With MACE-MPA-0 (machine-learned potential), we obtain for In4BAs2PSb2 [Cm, no. 8] (-1.6% (001) biaxial strain) (remark: without LO-TO splitting) a highest zone-center phonon frequency of 451 cm⁻¹.
With r2SCAN, we obtain for alpha-WP2 (+3% (100) biaxial strain) a volume of 15 Å³ per atom. In the lab, unstrained WP2 (C2/m) shows a volume of 14.60 Å³/atom (diffraction).
With PBEsol, we obtain for SrHfCoAs2 [I-4m2] a lowest optical phonon at the zone centre (negative if imaginary) of 82.81 cm⁻¹.
With DSH, we obtain for Rb3TaSeTe3 [R3m] a calculated smallest direct gap of 2.991 eV.